orthorhombic In3BP2As2 (Amm2)
functional: HSE06 hybrid DFT
mean atomic volume: 23.1 Å³/atom

orthorhombic Nb (Fddd)
functional: OFR2
mean atomic volume: 18.0 Å³/atom
observed: Nb (Im-3m): volume = 18.07 Å³/atom (diffraction)